Task: estimate the DD-RSH-CAM result for Na at the Pb position in massicot (plumbous oxide) (site fraction 1/16).
Answer: largest single-site spin moment (m_max) 0.212 μ_B

Q: What does DFT-r2SCAN give for the (110) surface of Mn2CoZn (F-43m) (4.0 Å film)?
A: The largest single-site spin moment (m_max) is 4.009 μ_B.

Task: estimate the DFT-r2SCAN result for the BiMnSe3(0 1 0) surface (P21/m, monoclinic) (d_slab = 3.6 Å).
Answer: largest single-site spin moment (m_max) 3.774 μ_B

Q: What does RS-DDH give for LaCrCl2F4 (I4/mmm, tetragonal)?
A: The largest single-site spin moment (m_max) is 2.588 μ_B.

Task: estimate the r2SCAN+rVV10 result for a (11-20)-oriented surface of potassium hexafluoroiridate(V) (R-3m, rhombohedral) (d_slab = 3.8 Å).
Answer: largest single-site spin moment (m_max) 1.062 μ_B

Task: estimate the HSEsol result for fergusonite dysprosium orthoniobate.
Answer: largest single-site spin moment (m_max) 4.940 μ_B

Q: What does TASK give for Na2FeBr4 (Cmmm, orthorhombic)?
A: The largest single-site spin moment (m_max) is 3.693 μ_B.

Q: What does r2SCAN0 give for As substituting for S in Cd2HgS2Se (I-4m2) (1 in 10)?
A: The largest single-site spin moment (m_max) is 0.204 μ_B.

Q: What does mBEEF give for Ba2OsHO6 (Cm, monoclinic) (remark: not the ground state)?
A: The largest single-site spin moment (m_max) is 0.589 μ_B.

Q: What does DFT-PBEsol give for the orthorhombic LuFeO3(1 0 0) surface (d_slab = 5.5 Å) (remark: doubtful: the result may have an error that comes from the set-up or the analysis)?
A: The largest single-site spin moment (m_max) is 2.427 μ_B.

Q: What does optB88-vdW give for a neutral Al-on-As antisite defect (site 6 of 6) in GaAl2As3 (Pm, monoclinic) (cell size N_atoms = 24)?
A: The largest single-site spin moment (m_max) is 0.000 μ_B.

As measured, Ni3V2O8 (Cmce) has an ordered moment of 2.28 μB (single crystal, for Ni, 0.1 K, single-crystal neutron diffraction).
Q: What does DFT-PBEsol give for kagome-staircase nickel orthovanadate?
A: The largest single-site spin moment (m_max) is 1.485 μ_B.

Task: estimate the DFT (LDA) result for a sheet of CaMnCl4 (P2/m) (1 layer).
Answer: largest single-site spin moment (m_max) 4.792 μ_B

Q: What does DFT-HSE06 give for Ba2SrMnS4O2 (I4/mmm, tetragonal)?
A: The largest single-site spin moment (m_max) is 2.579 μ_B.

Q: What does DFT-PBEsol give for a neutral Sb vacancy (site 1 of 2) in strontium pyroantimonate weberite (cell size N_atoms = 44) (remark: doubtful: two programs disagree under PBEsol)?
A: The largest single-site spin moment (m_max) is 0.919 μ_B.

Q: What does DFT-HSE06 give for Rb2MoCl4Br2 (I4/mmm, tetragonal)?
A: The largest single-site spin moment (m_max) is 1.518 μ_B.